First-principles data

## aluminium arsenate [No. 63]
HSE06 hybrid DFT results
volume: 10.6 Å³ per atom
experiment: AlAsO4 (P3121): volume = 13.68 Å³/atom (diffraction)

## RbCa2O6At [R-3]
r2SCAN+D3(BJ)-ATM results
volume: 16.6 Å³ per atom

## CaMg6Sc [P-6m2]
r2SCAN-L results
volume: 23.9 Å³ per atom

## Ca2TaO3 [C2/m]
HSEsol results
volume: 11.9 Å³ per atom

## Co1 O8 S2 Sr1 [No. 12]
GGA-PBEsol results
volume: 12.9 Å³ per atom

## RbPI6 [C2/m]
GGA-PBEsol results
volume: 42.6 Å³ per atom

## Ag1 Au1 Zr2 [No. 99]
WC results
volume: 19.4 Å³ per atom

## Cs2MgH4 [I4/mmm], -1.2% biaxial strain in the (100) plane
GGA-PBEsol results
volume: 18.4 Å³ per atom
experiment: unstrained Cs2MgH4 (Pnma): volume = 23.59 Å³/atom (diffraction)

## Pb3TeO4I2 [Amm2]
MS-B86bl results
volume: 23.4 Å³ per atom

## Ag1 Cu3 In2 [No. 156]
SCAN results
volume: 16.3 Å³ per atom

## ordered CdSe0.75Te0.25 [No. 47]
r2SCAN meta-GGA results
volume: 24.3 Å³ per atom

## S1 Se5 Sn1 Ti2 [No. 156]
rVV10 results
volume: 23.7 Å³ per atom

## B2 NiMn [Pm-3m]
PET-OMat-S (machine-learned potential) results
volume: 12.4 Å³ per atom
experiment: volume = 13.23 Å³/atom (diffraction)

## B1 Cu1 S1 Se1 [No. 24]
r2SCAN+D4 results
volume: 15.2 Å³ per atom

## Fe4Ag5 [I4/mmm]
r2SCAN+rVV10 results
volume: 15.0 Å³ per atom

## Cs2 Mg1 Pb1 S4 [No. 121]
optB86b-vdW results
volume: 29.8 Å³ per atom

## diniobium nitride [No. 166], pressure: 8 GPa
DFT-LDA results
volume: 13.0 Å³ per atom

## zinc-blende Si0.5Ge0.5
PET-MAD-S 1.6 (machine-learned potential) results
volume: 21.4 Å³ per atom

## Br1 Cs2 I5 Mn1 Sr1 [No. 107]
r2SCAN meta-GGA results
volume: 44.1 Å³ per atom

## ordered AlP0.5Sb0.5 [No. 160], pressure: 2 GPa
PET-MAD-S 1.6 (machine-learned potential) results
volume: 24.0 Å³ per atom

## K3 Se1 Ta1 Te3 [No. 160], under uniaxial strain of +2.4% in the [1-100] direction
HSE06 hybrid DFT results
volume: 38.7 Å³ per atom

## tantalum diboride [No. 59]
TM results
volume: 10.3 Å³ per atom
experiment: TaB2 (P6/mmm): volume = 8.81 Å³/atom (diffraction)

## As1 La2 Pd2 Si1 [No. 187], pressure: 2 GPa
HSE06 hybrid DFT results
volume: 22.0 Å³ per atom

## In2 Mg6 N1 [No. 225]
SG4 results
volume: 19.0 Å³ per atom

## CdSn2Se2Te [P3m1], +1.5% biaxial strain in the (0001) plane
HISS+SOC results
volume: 28.9 Å³ per atom

## Sr2AlNbO6 [I4/m], -1.2% uniaxial strain along [110]
MACE-MPA-0+D3(BJ) (machine-learned potential) results
volume: 11.9 Å³ per atom

## C4 Nb2 Ti1 W1 [No. 25]
SevenNet-0 (machine-learned potential) results
volume: 11.2 Å³ per atom

## wolframite-type scandium niobate
HSE06 hybrid DFT results
volume: 11.6 Å³ per atom

## potassium dichloroargentate [No. 115]
GGA-PBEsol results
volume: 26.0 Å³ per atom

## ReAlB4 [P6/mmm]
MS-PBEl results
volume: 8.6 Å³ per atom

## LaCo2B2 [I4/mmm], at 6 GPa
GGA-PBEsol results
volume: 12.3 Å³ per atom

## Cu1 Ir2 Ta1 [No. 123]
DFT-LDA results
volume: 13.9 Å³ per atom